Calculated properties

DFT (r2SCAN) gives trigonal InAl₂N₃ (space group No. 156) (-1% strain applied along the [0001] axis) a unit cell dimension a of 3.234 Å, a unit-cell parameter c of 7.944 Å, a crystallographic density D_x of 4.866 g/cm^3, a mean distance to the closest neighbouring atom of 1.911 Å, a shortest center-to-vertex distance in the N coordination polyhedron of 1.844 Å and a largest N–ligand distance in the first coordination shell of 2.166 Å.
DFT (r2SCAN) predicts that CaMg2Zn3 (space group P4/mmm) has a unit cell dimension a of 3.350 Å, a unit-cell parameter c of 10.38 Å, a crystallographic density D_x of 4.060 g/cm^3, a mean distance to the closest neighbouring atom of 2.882 Å and a Mg–neighbour distance averaged over the 14 closest atoms of 3.069 Å.
DFT-PBEsol gives CdBr3 (space group C2) a unit cell dimension a of 12.23 Å, a unit cell dimension b of 6.219 Å, a unit-cell parameter c of 9.140 Å, a crystallographic density D_x of 4.053 g/cm^3, a mean distance to the closest neighbouring atom of 2.577 Å and an interaxial angle β in the conventional cell of 123.9 degrees.
DFT (r2SCAN) predicts that ZrTa2Rh9 (space group P-3m1) (+2% uniaxial strain along [11-20]) has a unit cell dimension a of 5.497 Å, a unit-cell parameter c of 6.703 Å, a crystallographic density D_x of 12.89 g/cm^3, a mean distance to the closest neighbouring atom of 2.718 Å, a shortest center-to-vertex distance in the Ta coordination polyhedron of 2.720 Å and a largest Ta–ligand distance in the first coordination shell of 2.802 Å.
In experiments on unstrained SiO2 (phase not stated), the density is 2.66 g/cm³ (298 K). In experiments on unstrained SiO2 (β-cristobalite, I-42d), a = 5.07, c = 7.17 Å. hybrid DFT (HSE06) predicts that beta-cristobalite SiO₂ (space group No. 122) (+1.5% biaxial strain parallel to (110)) has a unit cell dimension a of 5.047 Å, a unit-cell parameter c of 7.437 Å, a crystallographic density D_x of 2.107 g/cm^3, a mean distance to the closest neighbouring atom of 1.611 Å, a shortest center-to-vertex distance in the O coordination polyhedron of 1.611 Å and a largest O–ligand distance in the first coordination shell of 1.611 Å.
DFT (r2SCAN) predicts that monoclinic LiAuF₄ (space group No. 12) has a unit cell dimension a of 7.112 Å, a unit cell dimension b of 6.406 Å, a crystallographic density D_x of 5.979 g/cm^3, a mean distance to the closest neighbouring atom of 1.928 Å and a Li–neighbour distance averaged over the 6 closest atoms of 2.076 Å.
DFT-PBEsol predicts that tetragonal Sr₂AuSb (space group No. 123) has a unit cell dimension a of 5.448 Å, a unit-cell parameter c of 3.940 Å, a crystallographic density D_x of 7.015 g/cm^3 and a mean distance to the closest neighbouring atom of 3.362 Å.
DFT (r2SCAN) gives tetragonal LaNiN₂ (space group No. 123) a unit cell dimension a of 3.820 Å, a unit-cell parameter c of 3.594 Å, a crystallographic density D_x of 7.143 g/cm^3, a mean distance to the closest neighbouring atom of 2.088 Å and a N–neighbour distance averaged over the 2 closest atoms of 1.910 Å.
In experiments on unstrained CuAlO2 (R-3m), a = 2.858, c = 16.929 Å (powder X-ray diffraction). In experiments on unstrained CuAlO2 (rhombohedral, R-3m), the density is 5.104 g/cm³ (X-ray). DFT (r2SCAN) gives delafossite CuAlO₂ (space group No. 166) (+1.6% strain applied along the [112̄0] axis) a unit cell dimension a of 2.849 Å, a unit-cell parameter c of 16.91 Å, a crystallographic density D_x of 5.086 g/cm^3, a mean distance to the closest neighbouring atom of 1.869 Å, a shortest center-to-vertex distance in the O coordination polyhedron of 1.860 Å and a largest O–ligand distance in the first coordination shell of 1.918 Å.
Experiment gives CoO (Fm-3m) a density of 6.44 g/cm³ (single crystal, 298 K). DFT-PBEsol predicts that CoO (space group Cmc21) has a unit cell dimension a of 3.104 Å, a unit cell dimension b of 5.092 Å, a unit-cell parameter c of 5.302 Å, a crystallographic density D_x of 5.938 g/cm^3 and a mean distance to the closest neighbouring atom of 1.887 Å.
DFT (r2SCAN) gives orthorhombic Sn₇C (space group No. 25) (+1.5% strain applied along the [001] axis) a unit cell dimension a of 4.321 Å, a unit cell dimension b of 8.762 Å, a unit-cell parameter c of 6.285 Å, a crystallographic density D_x of 5.882 g/cm^3, a mean distance to the closest neighbouring atom of 2.533 Å and a shortest center-to-vertex distance in the C coordination polyhedron of 2.236 Å.
DFT (r2SCAN) gives rhombohedral Ti₂AgAl₃ (space group No. 166) a unit cell dimension a of 5.231 Å, a unit-cell parameter c of 12.34 Å, a crystallographic density D_x of 4.848 g/cm^3 and a mean distance to the closest neighbouring atom of 2.683 Å.
r2SCAN+D3(BJ) predicts that TaWV2S8 (space group Pmm2) has a unit cell dimension a of 3.216 Å, a unit cell dimension b of 12.15 Å, a unit-cell parameter c of 5.575 Å, a crystallographic density D_x of 5.514 g/cm^3, a mean distance to the closest neighbouring atom of 2.383 Å and a shortest center-to-vertex distance in the V coordination polyhedron of 2.357 Å.
Experiment gives MnAlGe (Cu2Sb type, P4/nmm) at ambient pressure a = 3.914, c = 5.933 Å. Experiment gives MnAlGe (tetragonal, P4/nmm) at ambient pressure a density of 5.65 g/cm³. DFT (r2SCAN) predicts that Cu2Sb-type MnAlGe (space group P4/nmm) (at 15 GPa) has a unit cell dimension a of 3.717 Å, a unit-cell parameter c of 5.812 Å, a crystallographic density D_x of 6.391 g/cm^3, a mean distance to the closest neighbouring atom of 2.440 Å, a shortest center-to-vertex distance in the Al coordination polyhedron of 2.420 Å and a largest Al–ligand distance in the first coordination shell of 2.631 Å.
DFT-PBEsol predicts that tetragonal LiSbTe₂ (space group No. 99) has a unit cell dimension a of 4.247 Å, a unit-cell parameter c of 6.203 Å, a crystallographic density D_x of 5.698 g/cm^3 and a mean distance to the closest neighbouring atom of 2.847 Å.
Measurements on SiF4 (I-43m) find a = 5.41 Å (body-centred cubic, X-ray powder diffraction). HSE06+D3 predicts that SiF4 (space group I-43m) (remark: doubtful: two programs disagree under rVV10) has a unit cell dimension a of 5.424 Å.
DFT (r2SCAN) gives TiIr4 (space group I4/m) a unit cell dimension a of 6.081 Å, a unit-cell parameter c of 3.883 Å, a crystallographic density D_x of 18.89 g/cm^3, a mean distance to the closest neighbouring atom of 2.686 Å and a Ti–neighbour distance averaged over the 12 closest atoms of 2.734 Å.
DFT (r2SCAN) gives MnWV4 (space group F-43m) a unit cell dimension a of 6.935 Å, a crystallographic density D_x of 8.812 g/cm^3 and a mean distance to the closest neighbouring atom of 2.585 Å.
DFT (r2SCAN) predicts that tetragonal MoPt₃Zn₂ (space group No. 123) has a unit cell dimension a of 2.784 Å, a unit-cell parameter c of 11.23 Å, a crystallographic density D_x of 15.48 g/cm^3, a mean distance to the closest neighbouring atom of 2.701 Å and a Mo–neighbour distance averaged over the 12 closest atoms of 2.771 Å.
DFT (r2SCAN) predicts that tetragonal CuIn₂PS₂ (space group No. 119) has a unit cell dimension a of 4.040 Å, a unit-cell parameter c of 16.70 Å, a crystallographic density D_x of 4.731 g/cm^3 and a mean distance to the closest neighbouring atom of 2.424 Å.
rev-vdW-DF2 predicts that rhombohedral Te₂As₂S (space group No. 166) (pressure: 1 GPa) has a unit cell dimension a of 3.907 Å, a unit-cell parameter c of 28.26 Å, a crystallographic density D_x of 5.827 g/cm^3, a mean distance to the closest neighbouring atom of 2.761 Å, a shortest center-to-vertex distance in the As coordination polyhedron of 2.736 Å and a largest As–ligand distance in the first coordination shell of 2.798 Å.
DFT (r2SCAN) gives orthorhombic ordered Cd₀.₄Hg₀.₆S₀.₆Se₀.₄ (space group No. 44) (-1.2% biaxial strain parallel to (001)) a unit cell dimension a of 4.206 Å, a unit cell dimension b of 4.209 Å, a unit-cell parameter c of 30.46 Å, a crystallographic density D_x of 6.656 g/cm^3, a mean distance to the closest neighbouring atom of 2.575 Å and a shortest center-to-vertex distance in the Hg coordination polyhedron of 2.567 Å.
DFT (r2SCAN) gives monoclinic InHOSe (space group No. 11) a unit cell dimension a of 6.059 Å, a unit cell dimension b of 3.798 Å, a unit-cell parameter c of 6.385 Å, a crystallographic density D_x of 5.093 g/cm^3, a mean distance to the closest neighbouring atom of 1.645 Å and an interaxial angle β in the conventional cell of 110.7 degrees.
r2SCAN+D3(BJ) predicts that monoclinic AlSeF (space group No. 12) (remark: doubtful) has a unit cell dimension a of 12.76 Å.